First-principles data

Pb$_{2}$STe$_{2}$Zn (space group P3m1, no. 156) was studied in MACE-MPA-0+D3(BJ) (machine-learned potential) (remark: without LO-TO splitting), where its highest zone-center phonon frequency equals 201 cm⁻¹.

NaCl-type lithium bromide was studied in r²SCAN (remark: without LO-TO splitting), where its highest zone-center phonon frequency equals 168 cm⁻¹. Experiment gives LiBr (Fm-3m) a highest zone-centre phonon of 171 cm⁻¹ (film, 295 K, far-infrared transmission minimum).

Within PW91, Al$_{2}$Ni (space group I4/mmm, no. 139) (under +4.5% shear between [001] and [100]) (remark: without LO-TO splitting) is found to have a highest zone-center phonon frequency of 451 cm⁻¹.

CuOSrTe (space group Cmcm, no. 63) was studied in GGA-PBEsol (remark: without LO-TO splitting), where its highest zone-center phonon frequency equals 575 cm⁻¹.

omega-phase titanium (at p = 8 GPa) was studied in GGA-PBE (remark: without LO-TO splitting), where its highest zone-center phonon frequency equals 234 cm⁻¹.

Within GGA-PBEsol, Sn3CO8 (space group C2) (remark: without LO-TO splitting) is found to have a highest zone-center phonon frequency of 1164 cm⁻¹.

Al$_{2}$Cu$_{5}$Rh (space group R$\bar{3}$m, no. 166) was studied in PET-OMat-S (machine-learned potential) (remark: without LO-TO splitting), where its highest zone-center phonon frequency equals 294 cm⁻¹.

BrHgPSr (space group Pmm2, no. 25) (uniaxial strain ε = -1% along [001]) was studied in GGA-PBE (remark: without LO-TO splitting), where its highest zone-center phonon frequency equals 329 cm⁻¹.

Within GGA-PBEsol, Rh$_{2}$Si$_{2}$Y (space group I4/mmm, no. 139) (at p = 6 GPa) (remark: without LO-TO splitting) is found to have a highest zone-center phonon frequency of 495 cm⁻¹.

AlGaNP (space group R3m, no. 160) (at p = 5 GPa) was studied in GGA-PBE (remark: without LO-TO splitting), where its highest zone-center phonon frequency equals 679 cm⁻¹.

Within GGA-PBE, gallium phosphide (GaP) (space group F$\bar{4}$3m, no. 216) (lattice fixed to that of InP) (remark: without LO-TO splitting) is found to have a highest zone-center phonon frequency of 252 cm⁻¹. Experimentally, unstrained GaP (zinc blende, F-43m) has a highest zone-centre phonon of 367 cm⁻¹ (Raman spectroscopy).

ordered Ba$_{0.5}$Sr$_{0.5}$Mg$_{2}$ (space group P6$_{3}$mc, no. 186) was studied in PET-OMat-S (machine-learned potential) (remark: without LO-TO splitting), where its highest zone-center phonon frequency equals 212 cm⁻¹.

2H-zinc selenide (ε$_{biax}$ = +1% in the (0001) plane) was studied in GGA-PBEsol (remark: without LO-TO splitting), where its highest zone-center phonon frequency equals 213 cm⁻¹. Measurements on unstrained ZnSe (zinc blende, F-43m) find a highest zone-centre phonon of 205 cm⁻¹ (powder, 300 K, Raman scattering).

Within GGA-PBEsol, HfO$_{4}$Sn (space group Cmmm, no. 65) (ε$_{biax}$ = +0.8% in the (010) plane) (remark: without LO-TO splitting) is found to have a highest zone-center phonon frequency of 748 cm⁻¹.

GeSi$_{2}$ (space group C2/m, no. 12) (ε$_{biax}$ = +3% in the (001) plane) was studied in PET-MAD-S 1.6 (machine-learned potential) (remark: without LO-TO splitting), where its highest zone-center phonon frequency equals 474 cm⁻¹.

Within r²SCAN, hexagonal GaInO$_{3}$ (remark: without LO-TO splitting) is found to have a highest zone-center phonon frequency of 674 cm⁻¹.